In3As2Sb (Imm2, no. 44), uniaxially strained by -3% along [100]; HSE06 (remark: doubtful: the step to a band edge, which was taken from another method's bands, may not hold here); theoretical band gap 0.0 eV
NiMn (P-6m2, no. 187); GGA-PBEsol (remark: not the ground state; doubtful); E_form 0.0 eV atom⁻¹
Gd2MnAlO6 (R-3, no. 148), under an applied pressure of 16 GPa; GGA-PBE; a 5.331 Å; cell parameter along the c axis 12.57 Å; D_calc 7.928 g/cm3; average nearest-neighbor distance 1.949 Å; distance from aluminum to the closest atom in its first coordination shell 1.862 Å; d_max from Al to its first coordination shell 1.862 Å
Pb2Si3C3Sn2 (R3m, no. 160); GGA-PBE; E_form 0.4 eV atom⁻¹
rock-salt GeC (Fm-3m); r²SCAN; volume per atom 10 Å³/atom
CdI2, sheet; vdW-DF2; frequency of the lowest Γ-point optical mode (negative values denote imaginary frequencies) 42.20 cm-1
Ta2O5 (Cmmm), started as P2/m; GGA-PBE; volume per atom 14 Å³/atom; vs experiment: Ta2O5 (Pmmm): volume = 12.73 Å³/atom (diffraction)
tetragonal BaNi2As2; GGA-PBEsol; total DOS at the Fermi energy 0.768 states/eV per atom
Ga4NP3 (P-4m2), +6.75% shear strain between [100] and [001]; PET-OMAD-S (machine-learned potential); E(ε) − E(0) 16.48 meV/atom; σ_shear 4.423 GPa
RuAl2Co (Fm-3m); GGA-PBEsol; average band velocity magnitude at EF 4.766 10⁵ m/s
fluorite-type Al2Cu, under an applied pressure of 10 GPa; GGA-PBEsol; density of electronic states g(E) within roughly 0.2 eV on either side of the Fermi level 0.269 states/eV per atom; average band velocity magnitude at EF 11.55 10⁵ m/s
LiInAuSn (F-43m, no. 216); r2SCAN+rVV10 (remark: doubtful); average band velocity magnitude at EF 9.174 10⁵ m/s
CoCu (Pm-3m), at 10 GPa; MACE-MPA-0 (machine-learned potential); volume per atom 11 Å³/atom
NbSSe, two-dimensional (2D) nanosheet; GGA-PBEsol (remark: doubtful); work function Φ 5.7 eV
TaMoSe4, two-dimensional (2D) nanosheet, +2% in-plane uniaxial strain perpendicular to the shortest lattice vector, other dimensions fixed; GGA-PBEsol; work function Φ 5.5 eV
LaFe8Si5 (I4/mcm, no. 140); GGA-PBE; volume per atom 13 Å³/atom